Computed values

La3Si2 (P4/mbm), biaxial ε∥ = -0.8%, (001) plane | SCAN | computed band gap: 0.00 eV
ZnAl (R-3m), (0001)-plane biaxial strain: +3%, cell clamped out of plane | DFT-LDA | computed band gap: 0.00 eV
tetragonal PbTiO3 (P4mm) | GW (G0W0@PBE) | computed band gap: 3.49 eV
Pb4Sn3Te7 (C2/m) | DFT-LDA | computed band gap: 0.31 eV
pyrochlore Y2Mn2O7, (001)-plane biaxial strain: +1.5%, cell clamped out of plane | SCAN | computed band gap: 1.98 eV
CsLiCoF4 (P4/mmm) | HSE03 | computed band gap: 0.00 eV
NaLiI6O16 (P-4), +1.6% biaxial strain in the (100) plane | HSE06@PBE (remark: doubtful: the cells may differ in a second way, such as a distortion that only some of them made, so their differences needn't come from the stated change) | computed band gap: 4.33 eV
GeSi3 (P3m1), -1.6% uniaxial strain along [0001] | GW (G0W0@PBE) | computed band gap: 0.80 eV
B1 strontium telluride | revPBE | computed band gap: 1.91 eV [experiment: smallest direct gap = 3.6 eV (optical spectroscopy)]
Na2PtO3 (Fddd), -3% biaxial strain in the (001) plane, other dimensions held | HSE06@PBE | computed band gap: 3.26 eV
KCO2 (C2/m) | HSE06@PBE | computed band gap: 5.26 eV
WSSe, two-dimensional crystal, strained +1.6% along both in-plane axes | PBE0@PBE | computed band gap: 2.75 eV
Si2O3H2 (R-3) | HSE06@PBE | computed band gap: 8.12 eV
NaGaSi2O6 (C2/c) | HSE06@PBE | computed band gap: 5.95 eV
HfGeSi2O8 (I-4m2), (110)-plane biaxial strain: +2%, cell clamped out of plane | HSE06@PBE | computed band gap: 2.73 eV
KYSn2O6 (I-42m) | HSE06@PBE | computed band gap: 3.49 eV
ordered InP0.5As0.25Sb0.25 (Pmm2) | SCAN | computed band gap: 0.00 eV
ordered In0.5Ga0.5N (Pmn21), biaxial ε∥ = +1%, (001) plane | DFT-LDA | computed band gap: 0.35 eV [experiment: In0.5Ga0.5N (alloy, wurtzite, P63mc): band gap = 1.75 eV (film, 295 K, optical absorption)]
Sr2LaTaO6 (Pmm2) | HSE06@PBE | computed band gap: 3.91 eV
PbSn2 (P2) | DFT (PBEsol) | computed band gap: 0.00 eV
In6GaAlN8 (P3m1), -3% uniaxial strain along [0001] | HSE06@PBE | computed band gap: 1.40 eV
2H-zinc sulfide, initialized in the wurtzite phase | vdW-DF-cx | computed band gap: 2.43 eV [experiment: band gap = 3.91 eV (2H, 2 K, gap at Gamma)]
Ga6PAs5 (Cm), -2.25% biaxial strain in the (001) plane | DFT (PBE) | computed band gap: 0.52 eV
TiBrCl (P4/nmm) | DFT-LDA | computed band gap: 0.51 eV